{"formula": "Th3Sn2N", "sg": "P4/mbm, #127", "xc": "DFT (r2SCAN)", "bulk modulus [GPa]": 98}
{"formula": "RbMgAlF6", "sg": "P4mm, #99", "xc": "hybrid DFT (HSE06)", "magnetic moment per atom [μ_B/atom]": 0.00}
{"formula": "Li3MgB2C2", "sg": "P3m1", "xc": "DFT (r2SCAN)", "shear modulus [GPa]": 65, "Young's modulus of elasticity [GPa]": 161}
{"formula": "PbCr2O4", "sg": "Fd-3m, #227", "xc": "DFT-PBE", "cell volume per atom [A^3/atom]": 12.9}
{"formula": "TbPd3PtCd3", "sg": "R-3m, #166", "xc": "DFT (r2SCAN)", "remark": "4f moments left out", "magnetic moment per atom [μ_B/atom]": 0.00}
{"formula": "Co3O5", "sg": "P-1, #2", "xc": "r2SCAN+rVV10", "E_form [eV/atom]": -1.28}
{"formula": "Heusler Ni2MnSn", "sg": "Fm-3m", "xc": "DFT (r2SCAN)", "magnetic moment per atom [μ_B/atom]": 1.11, "experimental value": "saturation moment per atom 1.012 μB (saturation magnetisation)"}
{"formula": "Mg2Co4GeO8", "sg": "I4/mmm", "xc": "r2SCAN+U", "theoretical band gap Eg [eV]": 3.16}
{"formula": "LaRh6Si4", "sg": "P-6m2, #187", "xc": "DFT (r2SCAN)", "theoretical band gap Eg [eV]": 0.00}
{"formula": "RbSc(SO4)2", "sg": "R-3", "xc": "an optimally tuned hybrid with spin-orbit coupling", "theoretical band gap Eg [eV]": 9.31}
{"formula": "Zr3Co4Sn3", "sg": "Imm2, #44", "xc": "r2SCAN+rVV10", "maximum on-site magnetic moment [Bohr magnetons]": 1.44, "saturation magnetization [T]": 0.00, "Fermi-level spin polarization magnitude [%]": 0.0}
{"formula": "C5H5NBrCl", "sg": "P-1, #2", "xc": "r2SCAN+D4", "volumetric mass density [g/cm³]": 1.95, "energy above the lowest-energy combination of other phases [meV per atom]": 238}
{"formula": "calcium carbide", "sg": "Pnma, #62", "xc": "DFT (r2SCAN)", "cell volume per atom [A^3/atom]": 16.1, "experimental value": "CaC2 (P-1): volume 16.32 Å³/atom (diffraction)"}
{"formula": "LiNiN", "sg": "P21/c, #14", "xc": "r2SCAN+rVV10", "cell volume per atom [A^3/atom]": 9.3}
{"formula": "Sr3La2Hf3O12", "sg": "P1, #1", "xc": "r2SCAN+rVV10", "E_form [eV/atom]": -3.65}
{"formula": "ZnFeSi2O6", "sg": "C2/c, #15", "xc": "r2SCAN+U", "volumetric mass density [g/cm³]": 4.01, "energy above the lowest-energy combination of other phases [meV per atom]": 13}